Computed values

cubic K₂SiF₆ by HSE06 → calculated least direct gap 9.93 eV; vs lab value: optical gap = 9.6 eV (powder, 7.3 K, exciton peak in synchrotron VUV luminescence excitation spectrum)
orthorhombic Si₂B₂O₇ [Pmn2₁, No. 31] by HSE06 → calculated least direct gap 8.29 eV, density 2.54 g/cm³, energy above competing phases 91 meV/atom
triclinic Ti₅Hf₆CoYCa₃O₂₈ [P1, No. 1] by HSE06 → calculated least direct gap 4.15 eV, calculated band gap with spin-orbit coupling 4.02 eV
hexagonal Ni₂K₃SbO₆ [P6₃/mcm, No. 193] by r2SCAN+U → calculated least direct gap 3.34 eV
triclinic Gd₅Sc₃O₁₂ (gadolinium scandium oxide) [P1̄, No. 2] by HSE06 → calculated least direct gap 5.98 eV, calculated band gap with spin-orbit coupling 5.89 eV
orthorhombic ZnGaSnAs₃ (zinc gallium tin arsenide) [P222₁, No. 17] by HSE06 → calculated least direct gap 0.90 eV
tetragonal ordered PtSe₀.₂₅S₀.₇₅ [I4̄2m, No. 121] by r2SCAN → calculated least direct gap 0.65 eV
cubic Li₂CuSb (lithium copper antimonide) [F4̄3m, No. 216] by HSE06 → calculated least direct gap 1.93 eV